[DFT (r2SCAN)] A-site-ordered perovskite Ru₄Cu₃NaO₁₂: shear modulus = 105 GPa, Young's modulus = 273 GPa
[r2SCAN+rVV10] monoclinic Al₃PSe₂S(100) slab (space group Cm): surface energy = 0.65 J/m2
[DFT (r2SCAN)] hexagonal BeHfSi (space group P6₃/mmc): net magnetization = 0.00 μB/atom
[r2SCAN+rVV10] Ni2InSbO6 (space group R3): bulk modulus = 192 GPa
[r2SCAN+U (on a learned potential's structures, which DFT didn't relax again where its forces were small, with any size correction from that potential's own relaxations)] Magnéli phase V₃O₅ (space group P2/c): Em (Cu_i, lowest-barrier path) = 0.748 eV
[DFT (r2SCAN)] monoclinic WMnO₄(010) slab (space group P2/c), on: cation: cation-site H₂O adsorption energy = -0.80 eV, cation-site NH₃ adsorption energy = -0.98 eV, relative energy of adsorption ΔEad(H₂O) − ΔEad(NH₃) at a surface metal or metalloid ion = 0.17 eV
[DFT (r2SCAN)] Zr3B4 (space group Immm) (remark: the magnetic order is undecided): maximum magnetic moment on an individual atom = 0.04 μB, spontaneous magnetization = 0.03 T, magnitude of the spin polarisation of the Fermi-level density of states = 29 %, energy by which FM order is favored over the best competing order = 0.5 meV per magnetic atom
[DFT (r2SCAN)] monoclinic In₇ScN₈ (space group Cm): volume per atom = 15.4 Å^3/atom
[G0W0 from r2SCAN] orthorhombic AlBaH₅ (space group Pna2₁): calculated Eg^G₀W₀ = 4.72 eV
[RPBE] cubic perovskite FeSrO₃(100) slab: RPBE E_ads(NH₃, molecular) = -0.51 eV
[HSE06, as a correction to r2SCAN+rVV10] monoclinic V₃Ca₂O₈(311̄) slab (space group C2/m): ionization energy (HSE06) = 6.29 eV, electron affinity χ calculated with HSE06 = 3.87 eV
[r2SCAN+rVV10] NaCuSe (space group P4/nmm): volume per atom = 18.3 Å^3/atom [experimental value: volume = 19.11 Å³/atom (diffraction)]
[DFT (r2SCAN)] Nd5AgTe4 (space group I4/m): bulk modulus = 60 GPa
[the study of adsorption in HSE06 (starting from r2SCAN's structures)] orthorhombic VO(010) slab (space group Pmmn): E_ads of H₂O (HSE06) = -0.54 eV, E_ads of NH₃ (HSE06) = -0.63 eV, ΔEad(H₂O) − ΔEad(NH₃) from hybrid DFT (HSE06) = 0.10 eV
[r2SCAN+rVV10] hexagonal Ga₂Th (space group P6/mmm): bulk modulus = 104 GPa
[DFT (r2SCAN)] orthorhombic Hf₂LaF₁₁ (space group Ibam): electronic part of the relative permittivity at the r²SCAN level = 2.29
[HSE06+D3] orthorhombic NbCu₃Te₂S₂ (space group Cmm2): calculated minimum direct band gap = 2.10 eV, calculated SOC-corrected band gap = 1.55 eV, ρ = 5.66 g/cm3, E_compound − E_competing phases = 110 meV atom⁻¹
[hybrid DFT (HSE06)] tetragonal Bi₂Ca₂Sr₂O (space group I4/mmm): calculated band-gap energy = 1.34 eV
[the study of a defect (r2SCAN+rVV10, against HSE06's band edges, with one trapped carrier's self-interaction removed)] rhombohedral ScRbSe₂ (space group R3̄m), As incorporated on the Se sublattice (AsSe): defect formation energy E_f (EF at midgap, most favorable chemical potentials) = 0.82 eV
[DFT (r2SCAN)] monoclinic Sc₅N₄ (space group C2/m): volume per atom = 12.8 Å^3/atom
[DFT (r2SCAN)] Li4Ag4In (space group I4/mmm), (411) surface: work function = 3.45 eV
[r2SCAN, with faces that a learned potential relaxed and DFT didn't] Rh7Ga (space group Fm-3m), face: (1 0 0): energy of formation of a 5 nm nanocrystal based on surface slabs optimised with an ML potential instead of DFT = 0.109 eV/atom
[DFT (r2SCAN)] cubic Nb₃₁MnN₃₂ (space group Pm3̄m): enthalpy of formation = -1.08 eV/atom
[DFT (r2SCAN)] cubic IrAsSe (space group P2₁3): enthalpy of formation = -0.61 eV/atom